Calculated properties

Within vdW-DF2, hexagonal zinc sulphide is found to have an elastic modulus C$_{33}$ of 118 GPa, an elastic modulus C$_{44}$ of 24.9 GPa and an elastic modulus C$_{66}$ of 29.1 GPa. As measured, it has a C33 of 138 GPa (single crystal, ultrasonic), a C44 of 28.6 GPa and a C66 of 32.4 GPa.
C14 CaMg$_2$ was studied in optB86b-vdW, where its atomic volume equals 27.7 Å³ per atom. As measured, it has a volume of 28.74 Å³/atom (293 K, diffraction).
berthierite (FeSb2S4) in Pnma was studied in revPBE (remark: it relaxed far from the starting structure; in its own antiferromagnetic order), where its magnetization M equals 0.00 μB/atom.
AuCl3 in P21/c was studied in vdW-DF2, where its unit cell dimension a equals 6.602 angstrom, its unit-cell parameter b equals 11.376 angstrom, its cell length c equals 6.819 angstrom and its beta equals 116.12 deg. Measurements on it find a = 6.57, b = 11.04, c = 6.44 Å (X-ray cell quoted from Acta Cryst. 11, on the paper's own axes).
Within BLYP, AgAuTe4 in P2/c (remark: without LO-TO splitting) is found to have a top zone-centre optical mode of 150 cm⁻¹. When AgAuTe4 (P2/c) is measured, the highest zone-centre phonon is 158 cm⁻¹ (300 K, polarized Raman).
Within RPBE, SeCl4 in C2/c (remark: it relaxed far from the starting structure) is found to have an atomic volume of 42.2 Å³ per atom. Experiment gives it a volume of 27.18 Å³/atom (diffraction).
beryllonite (sodium beryllium phosphate) in P2$_1$/c was studied in revPBE, where its atomic volume equals 11.6 Å³ per atom. Experimentally, it has a volume of 10.74 Å³/atom (diffraction).
alpha-indium(I) chloride was studied in rev-vdW-DF2, where its unit cell dimension a equals 12.303 angstrom. When it is measured, a = 12.373 Å (β (yellow, cubic)).
Within HSEsol, Na$_2$ZnGe$_2$Se$_6$ in I4/mcm is found to have a formation enthalpy of -0.72 eV per atom.
marcasite-type osmium diantimonide (geometry optimized with r2SCAN) was studied in HSE06 with spin-orbit coupling, where its calculated min. direct gap equals 1.38 eV.
Within vdW-DF2, fluorite-type strontium fluoride is found to have a bulk modulus B of 66 GPa. In experiments on it, the bulk modulus is 71.4 GPa (adiabatic).
Heusler Co2TiAl in Fm-3m was studied in revPBE, where its unit cell dimension a equals 5.866 angstrom. Experimentally, it has a = 5.85 Å (powder X-ray diffraction).
Cs$_2$Hg$_6$S$_7$ in P4$_2$nm (using the r2SCAN-rVV10 relaxed structure) was studied in LAK, where its calculated band gap equals 1.24 eV. When it is measured, the band gap is 1.64 eV (direct).
potassium nitrate phase II was studied in BLYP, where its formation enthalpy equals -0.94 eV per atom. When KNO3 (Pnma) is measured, the formation enthalpy is -492.5 kJ/mol, or -1.021 eV/atom (298 K).
cubic perovskite rubidium cobalt fluoride was studied in r2SCANh, where its spin moment of cobalt equals 2.64 μ_B. Experiment gives RbCoF3 (phase not stated) an ordered moment of 3 μB (for Co, 4.2 K).
Within r2SCAN0, chrysoberyl (beryllium aluminum oxide) is found to have a bulk modulus B of 251 GPa. In the lab, it shows a bulk modulus of 242 GPa.
calcium zinc oxysulfide in P6$_3$mc was studied in revPBE, where its unit cell dimension a equals 3.808 angstrom and its cell length c equals 11.627 angstrom. As measured, it has a = 3.755 Å (hexagonal).
ytterbium in Fm$\bar{3}$m was studied in optB86b-vdW, where its longitudinal velocity of sound equals 2.03 km/s, its transverse sound velocity v$_t$ equals 1.15 km/s and its Debye temperature equals 104 K. Experimentally, Yb (fcc, Fm-3m) has a longitudinal speed of sound of 1820 m/s, or 1.82 km/s. Experimentally, Yb (phase not stated) has a Debye temperature of 118 K (low-temperature value).
Pd$_3$Si in Pnma was studied in PBE+D3, where its formation enthalpy equals -0.65 eV per atom. Experimentally, it has a formation enthalpy of -253 kJ/mol (298 K).
delta-erbium sesquisulfide in P2$_1$/m was studied in PBE0, where its unit cell dimension a equals 10.077 angstrom, its unit-cell parameter b equals 3.980 angstrom, its cell length c equals 17.465 angstrom and its beta equals 98.65 deg.
thiospinel manganese thiochromite was studied in vdW-DF3-opt2, where its magnetization M equals 0.14 μB/atom. Experimentally, it has a saturation moment per atom of 0.171 μB (spinel, canted Yafet-Kittel spin structure).
Within BLYP, cubic double perovskite barium magnesium tungstate (remark: the highest polar mode's) is found to have an ω$_{TO}$(Γ) of 549 cm⁻¹.
Within r2SCAN0, otavite (cadmium carbonate) is found to have a bulk modulus B of 112 GPa. Experimentally, it has a bulk modulus of 97 GPa.
Within MS2, beta-gallium(III) nitride is found to have a unit cell dimension a of 4.508 angstrom. As measured, it has a = 4.503 Å (zinc blende, grown on cubic substrate).
δ-titanium mononitride was studied in rev-vdW-DF2, where its ω$_{TO}$(Γ) equals 526 cm⁻¹.
Within PBEsol, alpha-BeCl2 in Ibam is found to have an atomic volume of 25.9 Å³ per atom. In experiments on BeCl2 (Ibam), the volume is 22.58 Å³/atom (diffraction).
rocksalt strontium selenide in Fm$\bar{3}$m was studied in vdW-DF2, where its atomic volume equals 32.9 Å³ per atom. Measurements on it find a volume of 30.23 Å³/atom (diffraction).
YCo$_3$B$_2$ in P6/mmm was studied in PBEsol, where its spin moment of cobalt equals 0.00 μ_B.
perovskite europium manganite was studied in r2SCAN+U, at 300 K with vibrations, where its atomic volume equals 11.5 Å³ per atom. In the lab, it shows a volume of 11.67 Å³/atom (diffraction).
Within AM05, titanium beryllide in I4/mmm is found to have an elastic modulus C$_{33}$ of 312 GPa, an elastic modulus C$_{44}$ of 132 GPa and an elastic modulus C$_{66}$ of 118 GPa.
Within vdW-DF-cx, KEuGeS$_4$ in P2$_1$ is found to have a spin moment of europium of 6.39 μ_B.
Within r2SCAN0, Li2PbGeS4 in I-42m is found to have a calculated min. direct gap of 4.02 eV.